DFT results

formula, symmetry, system, method, remark, result, experiment
C₅H₈NO₃PS, #14, at 3 GPa, r2SCAN+D3(BJ), without LO-TO splitting, highest-frequency Γ mode without LO–TO splitting 3239 cm^-1, -
OsTaTi₂, #123, -, WC, doubtful: it includes the strain energy of another functional's geometry, enthalpy of formation -0.33 eV per atom, -
CuPbO₂, #65, -, SevenNet-l3i5 (machine-learned potential), -, volume per atom 14.3 Å^3/atom, -
SnPbMgSe₃, #156, on the lattice of MgPbSnS3, r2SCAN, -, density of electronic states g(E) within roughly 0.2 eV on either side of the Fermi level 0.034 states/eV per atom; shear modulus (VRH average) 37.60 GPa; Young's modulus (Voigt–Reuss–Hill average) 99.06 GPa; second-order elastic constant C11 133.6 GPa; second-order elastic constant C12 56.50 GPa; second-order elastic constant C13 77.35 GPa, -
RuKO₃, #14, +1% biaxial strain in the (001) plane, LDA, "doubtful: the k-mesh, or the interpolation on it, may be too coarse", maximum local spin moment 0.140 μ_B, -
RuPd4NiSi3, Amm2, -, PBEsol, -, bulk modulus K 207 GPa, -
Al₂CoPt₂, #139, -, HSE06, -, magnetization M 0.49 μ_B/atom, -
CuLuP₂, #129, -, r2SCAN, -, lattice parameter a 3.659 Å; cell length c 9.562 Å; theoretical density 7.796 g cm⁻³; nearest-neighbor distance averaged over all atoms 2.537 Å, -
AlFe₂Re, #216, -, LDA (VWN), -, density of electronic states g(E) within roughly 0.2 eV on either side of the Fermi level 1.044 states/eV per atom; average electron speed at the Fermi level 2.013 10⁵ m/s; spin polarization around the Fermi energy -6.77 %; maximum local spin moment 1.859 μ_B, -
C₁₂H₁₄N₄O₆Zn, #2, at 1 GPa, PET-OMAD-S+D3(BJ) (machine-learned potential), without LO-TO splitting, highest-frequency Γ mode without LO–TO splitting 3129 cm^-1, -
Al₅In₂Sb₆As, #160, -1.5% biaxial strain in the (0001) plane, PET-MAD-S 1.6 (machine-learned potential), -, volume per atom 29.4 Å^3/atom, -
ScRhSi, Pnma, -, PBEsol+DMFT, -, largest long-lived d-shell local moment in the paramagnetic state 0.008 μ_B; highest instantaneous on-site magnetic moment of the d electrons 1.184 μ_B; quasi-particle mass in units of the bare band mass 1.028, -
PoPBr, #156, -, PET-MAD-S 1.6+D3(BJ) (machine-learned potential), -, second-order elastic constant C44 14.04 GPa; Poisson's ratio from the Hill-averaged bulk and shear moduli 0.228; polycrystalline longitudinal sound velocity 2.662 km s⁻¹; transverse sound velocity vt of the polycrystalline aggregate 1.580 km s⁻¹; elastic-constant Debye temperature TD 169.8 K, -
Co₄NiTa, #216, on the lattice of TaIrCo4, PBEsol, -, density of electronic states g(E) within roughly 0.2 eV on either side of the Fermi level 1.760 states/eV per atom; spin polarization around the Fermi energy -66.71 %; maximum local spin moment 1.094 μ_B, -
Pt₅La₂Si₂, #123, -, PBEsol+SOC, -, calculated bandgap energy 0.00 eV, -
monoclinic NbAlO₄, -, -0.8% uniaxial strain along [010], AM05, -, hole effective mass (harmonic mean over directions) 2.761 mₑ, -
GaIn₃TeS₃, #6, -, r2SCAN, -, enthalpy of formation -0.58 eV per atom, -
CuCo₃W₂, #166, on the lattice of Nb2Co3Cu, r2SCAN, -, density of electronic states g(E) within roughly 0.2 eV on either side of the Fermi level 0.865 states/eV per atom; spin polarization around the Fermi energy -30.18 %; shear modulus (VRH average) 70.80 GPa; Young's modulus (Voigt–Reuss–Hill average) 192.6 GPa; second-order elastic constant C11 331.1 GPa; second-order elastic constant C12 192.1 GPa, -
Mn₄V₂GeSi, #107, -, MACE-MPA-0 (machine-learned potential), -, transverse sound velocity vt of the polycrystalline aggregate 3.616 km s⁻¹; elastic-constant Debye temperature TD 527.2 K, -
γ-Ti₃O₅, -, -3.6% uniaxial strain along [100], r2SCAN, -, distance from Ti to its farthest first-shell neighbor 2.139 Å; avg. transverse strain εT 1.205 %, -
SnS₂, #227, +3.6% shear strain between [001] and [110], HLE16, -, electron effective mass m* 0.53 mₑ, -
ZnSe, -, started as zinc blende, RPA@r2SCAN, -, enthalpy of formation -0.90 eV per atom, "formation enthalpy = -160 kJ/mol (298 K, thermochemical tables)"
NiTi₄Hf₂Sb, #6, -, r2SCAN, -, density of electronic states g(E) within roughly 0.2 eV on either side of the Fermi level 0.899 states/eV per atom, -
AgAu₄, #87, -, EAM (force field), -, shear modulus (VRH average) 30.77 GPa; Young's modulus (Voigt–Reuss–Hill average) 86.67 GPa; second-order elastic constant C11 190.2 GPa; second-order elastic constant C12 134.8 GPa; second-order elastic constant C13 146.8 GPa; second-order elastic constant C33 179.1 GPa, -
thortveitite-type Mn₂As₂O₇, -, spins alternating (100) planes, r2SCAN, -, theoretical density 4.433 g cm⁻³; nearest-neighbor distance averaged over all atoms 1.770 Å, -
Fe₂CrScC, #123, -, PET-OMat-S (machine-learned potential), without LO-TO splitting, highest-frequency Γ mode without LO–TO splitting 658 cm^-1, -
Ga₃Cu₁₂Ir, #123, -, PBEsol, -, density of electronic states g(E) within roughly 0.4 eV on either side of the Fermi level 0.341 states/eV per atom, -
RuZrSi, #189, +3.6% shear strain between [1-100] and [0001], r2SCAN, -, density of electronic states g(E) within roughly 0.2 eV on either side of the Fermi level 0.428 states/eV per atom; strain-induced change in total energy 8.181 meV/atom; tangential stress 4.580 GPa, -
Bi₄Sc₅Se, #87, -, PET-OMAD-S (machine-learned potential), -, bulk modulus K 66 GPa, -
PdPt₂Fe₈Mn, #38, -, r2SCAN+rVV10, not the ground state, density of electronic states g(E) within roughly 0.4 eV on either side of the Fermi level 0.725 states/eV per atom; spin polarization around the Fermi energy -64.51 %; maximum local spin moment 3.853 μ_B, -
Ca4TaNbO9, P3c1, -, HSE06, -, calculated minimum direct band gap 5.811 eV, -
BeSe, #164, on the lattice of BeS, LDA, -, calculated minimum direct band gap 3.853 eV, "unstrained BeSe (zincblende, F-43m): smallest direct gap = 5.5 eV (direct gap at zone centre)"